Calculated properties

| formula | symmetry | method | result | experiment |
|---|---|---|---|---|
| Ba2TiS4 | Pnma | r²SCAN+rVV10 | electrons per atom (filled shells, Ba 5p) 6.0; band centre from the valence band top (filled shells, Ba 5p) -12.08 eV; electrons per atom (filled shells, Ti 3d) 2.7; electrons per atom (filled shells, S 3p) 5.0; band centre from the valence band top (filled shells, S 3p) -1.66 eV | - |
| Sr2CuF6 | Pba2 | r2SCAN meta-GGA | electron density of states mass 11 m_e; effective density of conduction states at 300 K 9.1e+20 per cm³; distance to the next conduction band of its spin 0.00 eV; distance to the conduction bottom of the other spin 3.67 eV; hole mass 50 m_e; hole density of states mass 11 m_e | - |
| Sr2CePaAs4 | P2/m | r²SCAN+rVV10 | nearest neighbours (Pa–As) 2.84 Å; nearest neighbours (Ce–As) 3.00 Å; nearest neighbours (Sr–As) 3.11 Å | - |
| La4SiPS2 | P2/m | r²SCAN+rVV10 | electrons per atom (filled shells, La 5d) 2.0; electrons per atom (filled shells, La 4f) 0.2; band centre from the Fermi level (filled shells, La 4f) -2.14 eV; electrons per atom (filled shells, Si 3p) 3.0; band centre from the Fermi level (filled shells, Si 3p) -1.20 eV; electrons per atom (filled shells, P 3p) 3.8 | - |
| cubic LuCu5 | - | r2SCAN meta-GGA | states at the Fermi level per eV per atom of its element (Lu 5d) 1.01; states at the Fermi level per eV per atom of its element (Lu 4f) 0.003; states at the Fermi level per eV per atom of its element (Cu 3d) 0.15 | - |
| La2Zn3Al5 | Ibam | r2SCAN meta-GGA | nearest neighbours (Zn–Al) 2.50 Å; nearest neighbours (La–Zn) 3.27 Å | - |
| Pb7Br2F12 | P-6 | r2SCAN meta-GGA | volume 18 Å³/atom | volume 17.79 Å³/atom (293 K, diffraction) |
| Sc3Cu2In3 | P-62m | r2SCAN meta-GGA | reflectance (450 nm) 43 %; reflectance (550 nm) 53 %; reflectance (633 nm) 55 %; reflectance (650 nm) 55 % | - |
| InGaUBr6 | P-31c | r²SCAN+U | site moments (U) 1.98 μB | - |
| chromium vanadate | C2/m | r²SCAN+U | bulk over shear modulus 2.16; longitudinal sound speed 7.97 km/s; transverse sound speed 4.26 km/s; mean sound speed 4.76 km/s; Debye temperature 631 K; minimum lattice thermal conductivity 1.8 W/(m K) | - |
| Ni3ZnGa3 | R-3m | r2SCAN meta-GGA | plasma frequency 6.51 eV; rms Fermi velocity 6.68 ×10⁵ m/s; resistivity times mean free path 8.15 ×10⁻¹⁶ Ω m²; lowest plasma frequency 6.43 eV; highest plasma frequency 6.67 eV; resistivity times mean free path along best axis 7.77 ×10⁻¹⁶ Ω m² | - |
| ScNi3CuB | P6/mmm | r2SCAN meta-GGA | mean Bader basin volume (Sc) 10.9 Å³; mean Bader basin volume (Ni) 12.7 Å³; mean Bader basin volume (Cu) 13.6 Å³; mean Bader basin volume (B) 7.5 Å³ | - |